DFT results

crystal & space group & theory & result & lab value \\
\hline
La$_{2}$ScPd$_{3}$Ga$_{4}$ & No. 115 & r2SCAN & shortest Pd–Ga distance 2.51 Å; shortest Sc–Ga distance 2.75 Å; shortest La–Ga distance 3.27 Å & - \\
aragonite (CaCO$_{3}$) & - & r2SCAN shifted to the HSE06 gap & static refractive index n(0) 1.67; ε$_{inf}$ 2.77; refractive index at a wavelength of 589 nm 1.68; Δn(λ → ∞) 0.175; birefringence at 589 nm 0.183; Abbe's number 67 & refractive index = 1.63 (aragonite, at 589 nm, mean of principal indices), size of the birefringence = 0.156 (aragonite, at 589 nm); CaCO3 (R-3c): electronic permittivity = 2.17 (along c, infrared reflectance) \\